{"formula": "InAlBP3", "sg": "P3m1", "case": "S substituting for P (next to 1 B), 1 in 27", "xc": "r²SCAN-L", "computed largest gap near EF [eV]": 0.322, "computed energy gap between occupied and unoccupied states [eV]": 0.000}
{"formula": "stannite-type Cu2ZnSnS4", "case": "substitutional Ti impurity at the Cu site, 1 in 8", "xc": "DFT-HSE06", "remark": "doubtful: the moment doesn't fit the electron count, so bands are partly filled on this k-mesh", "computed largest gap near EF [eV]": 0.474, "computed energy gap between occupied and unoccupied states [eV]": 0.000, "net magnetic moment of the simulation cell (spin only) [μ_B]": 2.25, "largest local magnetic moment (spin contribution) [μ_B]": 1.466}
{"formula": "triclinic Gd2Ge2O7", "sg": "P1, no. 1", "case": "neutral Gd vacancy defect (site 2 of 4), 44-atom cell", "xc": "DFT-PBEsol", "remark": "doubtful", "computed largest gap near EF [eV]": 2.542, "computed energy gap between occupied and unoccupied states [eV]": 0.000}
{"formula": "orthorhombic RbKAuSb", "sg": "Ama2, no. 40", "xc": "MS-PBEl", "computed largest gap near EF [eV]": 1.274, "computed energy gap between occupied and unoccupied states [eV]": 1.274}
{"formula": "MgSnN2", "sg": "Pna21", "case": "Nb substituting for Sn, 1 in 8", "measured": "undoped MgSnN2 (alloy, Fm-3m): band gap 2.3 eV", "xc": "DFT-HSE06", "computed largest gap near EF [eV]": 2.442, "computed energy gap between occupied and unoccupied states [eV]": 0.000}
{"formula": "tetragonal Ga2Te5", "sg": "I4/m, no. 87", "measured": "Ga2Te5 (I4/m): smallest direct gap 1.36 eV (film, optical absorption corrected for scattering)", "xc": "DSH", "computed largest gap near EF [eV]": 1.674, "computed energy gap between occupied and unoccupied states [eV]": 1.674}
{"formula": "orthorhombic CdZn7Se2Te6", "sg": "Pmm2, no. 25", "case": "neutral Zn vacancy defect (site 2 of 5), 32-atom cell", "xc": "DFT-HSE06", "computed largest gap near EF [eV]": 1.784, "computed energy gap between occupied and unoccupied states [eV]": 0.000}
{"formula": "Fr11RbH4Cl8", "sg": "P3m1", "xc": "DFT-HSE06", "computed largest gap near EF [eV]": 3.608, "computed energy gap between occupied and unoccupied states [eV]": 3.608}
{"formula": "tetragonal CsCdCl2Br", "sg": "P4/mmm, no. 123", "case": "substitutional I impurity at the Cl site, 1 in 12", "xc": "DFT-HSE06", "computed largest gap near EF [eV]": 2.190, "computed energy gap between occupied and unoccupied states [eV]": 2.190}
{"formula": "hexagonal Cs2Ni3S4", "sg": "P6_3/mmc, no. 194", "xc": "r²SCAN+rVV10", "computed largest gap near EF [eV]": 1.117, "computed energy gap between occupied and unoccupied states [eV]": 1.117}
{"formula": "cubic Fr2PdBr6", "sg": "Fm-3m, no. 225", "case": "substitutional Co impurity at the Pd site, 1 in 4", "xc": "DFT-HSE06", "computed largest gap near EF [eV]": 1.516, "computed energy gap between occupied and unoccupied states [eV]": 0.000, "net magnetic moment of the simulation cell (spin only) [μ_B]": 1}
{"formula": "Sn2HfF8", "case": "neutral F vacancy defect (site 3 of 3) in a sheet, 33-atom cell", "xc": "DFT-HSE06", "computed largest gap near EF [eV]": 2.681, "computed energy gap between occupied and unoccupied states [eV]": 1.757, "net magnetic moment of the simulation cell (spin only) [μ_B]": 1, "largest local magnetic moment (spin contribution) [μ_B]": 0.132}
{"formula": "rhombohedral RbNbCl6", "sg": "R-3m, no. 166", "xc": "DD-r²SCANH", "computed largest gap near EF [eV]": 4.385, "computed energy gap between occupied and unoccupied states [eV]": 4.385}
{"formula": "Rb4AuBr3", "sg": "Cmmm", "case": "neutral Br vacancy (site 1 of 2), 32-atom cell", "xc": "DFT-HSE06", "computed largest gap near EF [eV]": 2.772, "computed energy gap between occupied and unoccupied states [eV]": 0.315, "net magnetic moment of the simulation cell (spin only) [μ_B]": 1, "largest local magnetic moment (spin contribution) [μ_B]": 0.023}
{"formula": "orthorhombic ordered PbS0.5Se0.5", "sg": "Pmmm, no. 47", "measured": "PbS0.5Se0.5 (alloy, Fm-3m): band gap 0.33 eV (300 K)", "xc": "TASK", "computed largest gap near EF [eV]": 1.415, "computed energy gap between occupied and unoccupied states [eV]": 1.415}
{"formula": "orthorhombic Cs2ZrO3", "sg": "Cmcm, no. 63", "xc": "revPBE0", "computed largest gap near EF [eV]": 6.088, "computed energy gap between occupied and unoccupied states [eV]": 6.088}